Calculated properties

tetragonal FeOF [P41212] by MACE-MPA-0 (machine-learned potential) (remark: not the ground state) → volume 12 Å³/atom
orthorhombic BrI [Cmcm], -3% biaxial strain parallel to (001) by optPBE-vdW (remark: doubtful: it relaxed to a cell whose proportions differ from the given one's by over 8%) → calculated smallest direct gap 1.219 eV
trigonal GaMoZrC [P3m1] by r2SCAN → volume 15 Å³/atom
BiNbO4 [Cmc21], +2% uniaxial strain along [010] by HSE06 → calculated smallest direct gap 3.926 eV; vs expt.: BiNbO4 (P-1): optical gap = 3.36 eV (at an unstated temperature, by diffuse reflectance, on a polycrystal)